With linear response in r²SCAN, we obtain for LiCdIn2 (P4/mmm) (spin-orbit: if heavy) a λep of 0.57.
Calculations on N8 Sc3 Ti5 (R-3m) with linear response in r²SCAN yield a λep of 0.54.
With linear response in r²SCAN, we obtain for Ga1 Mo1 Nb2 (P4_2/mmc) (spin-orbit: if heavy) a λep of 1.11.
With linear response in r²SCAN, we obtain for Al3 C1 Zr3 (Fd-3m) a λep of 0.68.
Calculations on Li2 N4 Zr3 (R-3m) with linear response in PBEsol yield a λep of 0.80.
Calculations on Be2 Ni3 Si4 (Imm2) with linear response in r²SCAN yield a λep of 0.68.
Calculations on B1 H4 Pd5 (C2/m) with linear response in r²SCAN yield a λep of 0.49.
Calculations on Ti (R-3m) (spin-orbit: if heavy) with linear response in r²SCAN yield a λep of 0.86. As measured, Ti (hcp, P63/mmc) has an electron–phonon coupling constant of 0.38.
Calculations on ZrNb6 (R-3) with linear response in r²SCAN yield a λep of 2.20. In the lab, ZrNb6 (alloy, Im-3m) shows an electron–phonon coupling constant of 0.92 (by McMillan's formula, McMillan formula from Tc and the Debye temperature).
With linear response in r²SCAN, we obtain for YScZr2N4 (R-3m) (spin-orbit: if heavy) a λep of 0.47.
Calculations on Ni5 Si3 (P6_3/mcm) with linear response in r²SCAN yield a λep of 0.31.
With linear response in r²SCAN, we obtain for H3 Li2 Pd1 (Immm) (spin-orbit: if heavy) a λep of 0.80.
Calculations on Si3 Tc5 (P4/mmm) (spin-orbit: if heavy) with linear response in r²SCAN yield a λep of 0.51.
With linear response in r²SCAN, we obtain for N5 Zr6 (R-3m) a λep of 0.61.
Calculations on PdBi3 (Pnma) with linear response in PBEsol yield a λep of 0.93.
With linear response in r²SCAN, we obtain for Hf3Be4C5 (R-3m) a λep of 0.20.